Computed values

Within vdW-DF-cx, tetragonal Cs1 Na1 Po1 (P4/nmm, tetragonal) is found to have a cell volume per atom of 42.3 A^3/atom. Within PBEsol, trigonal Ge1 S1 Sc2 (P3m1, trigonal) is found to have a cell volume per atom of 18.6 A^3/atom. Within PBEsol, tetragonal Ca1 F1 Li1 Se1 (P4/nmm, tetragonal) is found to have a static dielectric constant κ of 12.1. Within r2SCAN, trigonal Cd2 Pb1 S3 (P3m1, trigonal) (constrained to the PbCd2Se3 lattice) is found to have a calculated E_gap of 1.36 eV. Within HSE06, orthorhombic Al6 Co1 Fe1 Mn4 (Amm2, orthorhombic) is found to have a calculated E_gap of 0.00 eV. Within HSE06, Ca2Ru2Zn (Immm) is found to have a calculated E_gap of 0.00 eV. Within MVS, trigonal Cl6 Ir1 Li1 Rb1 (P312, trigonal) is found to have a DOS near EF (about ±0.2 eV) of 0.660 states/eV per atom, a spin polarisation in the vicinity of the Fermi level of -98.22 % and a maximum site-projected spin moment of 0.565 μB. Within r2SCAN, MnRu3Co2 (Amm2) is found to have a lattice parameter along the a axis of 4.086 Å, a b-axis lattice constant of 2.615 Å, a c of 13.43 Å, a crystallographic density Dx of 11.02 g/cc and a mean nearest-neighbour distance of 2.511 Å. As measured, N1 Ta1 (P63/mmc) at ambient pressure has a volume of 9.89 Å³/atom (diffraction). Within PET-OMat-S (machine-learned potential), hexagonal N1 Ta1 (P63/mmc, hexagonal) (at p = 1.5 GPa) is found to have a cell volume per atom of 10.9 A^3/atom. orthorhombic Cs2 Na2 Ni1 Pd1 Se4 (Pmm2, orthorhombic) was studied in r2SCAN+rVV10, where its formation energy from the elements equals -0.86 eV/atom. tetragonal Co1 Ir2 Pt1 (P4mm, tetragonal) (up-up-down-down antiferromagnetic order) was studied in LDA (remark: doubtful), where its energy relative to the state initialized with parallel spins equals 34.00 meV per Co atom. Within r2SCAN+rVV10, monoclinic Ba1 O4 Sr1 Tl4 (P2/m, monoclinic) is found to have a formation energy from the elements of -1.60 eV/atom. Ba2Bi2O5 (P21/c) was studied in PBEsol0, where its calculated lowest direct band-gap energy E_dir equals 3.642 eV and its median photon energy hν for optical transitions equals 8.134 eV. Within HSE06, MoW3Rh8 (Cm) (Cm order) is found to have a calculated E_gap of 0.00 eV. Within PBEsol, orthorhombic Au2 Cr1 (Pnma, orthorhombic) (remark: not the ground state; without LO-TO splitting) is found to have a highest phonon wavenumber at q = 0 (without LO–TO splitting) of 211 cm⁻¹. Within HSE06, monoclinic Mg2 Pb1 Se4 Sn1 (P2/m, monoclinic) is found to have a calculated lowest direct band-gap energy E_dir of 0.993 eV. tetragonal Cr5 Ga2 Ti1 (P-4m2, tetragonal) (+1.5% strain applied along the [100] axis) was studied in PBEsol, where its DOS near EF (about ±0.2 eV) equals 0.784 states/eV per atom, its strain energy equals 2.487 meV/atom and its uniaxial tensile stress (negative in compression) equals 4.381 GPa. Within MACE-MPA-0 (machine-learned potential), tetragonal C4 Co1 Fe1 Mn2 (I-4, tetragonal) (-3.6% strain applied along the [001] axis) is found to have a strain energy of 2.512 meV/atom and a uniaxial tensile stress (negative in compression) of -2.047 GPa. As measured, unstrained TlCl (Pm-3m) has a volume of 29.68 Å³/atom (diffraction). rock-salt TlCl ((110)-plane biaxial strain: -1%) was studied in AM05, where its cell volume per atom equals 33.0 A^3/atom. Within PBEsol, tetragonal Ga1 In3 Sb4 (I-42m, tetragonal) is found to have a formation energy from the elements of -0.08 eV/atom. Within SevenNet-l3i5 (machine-learned potential), orthorhombic Cd1 Pb3 S1 Se3 (Immm, orthorhombic) (42% unlike-species pairs, Imm2 ordering) is found to have an incompressibility of 35 GPa. Within AM05, cubic Al2 Co1 Ni1 (Fm-3m, cubic) (remark: doubtful) is found to have an average electron speed at the Fermi level of 3.643 10⁵ m/s. rhombohedral F6 Ga1 Ni1 (R-3, rhombohedral) (FM state) was studied in r2SCAN, where its net spin moment equals 0.38 Bohr magnetons per atom. Within PBEsol, tetragonal Bi2 Eu1 Mg1 (I4/mmm, tetragonal) is found to have an incompressibility of 38 GPa. rhombohedral In2 Lu1 Mg1 Pd4 (R-3m, rhombohedral) was studied in MACE-MPA-0 (machine-learned potential) (remark: without LO-TO splitting), where its highest phonon wavenumber at q = 0 (without LO–TO splitting) equals 217 cm⁻¹. orthorhombic Au6 Bi3 Sb1 Sn2 (Amm2, orthorhombic) (+0.8% strain applied along the [001] axis) was studied in HSE12, where its calculated E_gap equals 0.00 eV. Within HSE06, trigonal O1 V6 (P-31m, trigonal) is found to have a calculated E_gap of 0.00 eV. Within SevenNet-l3i5+D3(BJ) (machine-learned potential), monoclinic Gd1 K1 S1 Se1 (P2/m, monoclinic) is found to have a formation energy from the elements of -1.92 eV/atom. cubic Ag1 In1 Ir1 Mg1 (F-43m, cubic) was studied in PBEsol, where its DOS near EF (about ±0.4 eV) equals 0.395 states/eV per atom. Within LDA, trigonal Be2 Cd2 Se1 Te3 (P3m1, trigonal) is found to have a cell volume per atom of 25.5 A^3/atom. In experiments on unstrained CuAlSe2 (chalcopyrite, I-42d), the band gap is 2.65 eV (110 K, direct). Within HSE06, chalcopyrite CuAlSe2 (+3% equibiaxial strain in (100), other strain components zero) is found to have a calculated E_gap of 2.05 eV. orthorhombic Mo1 W2 (Cmcm, orthorhombic) ((001)-plane biaxial strain: +1.6%) was studied in r2SCAN+SOC, where its DOS near EF (about ±0.2 eV) equals 0.427 states/eV per atom.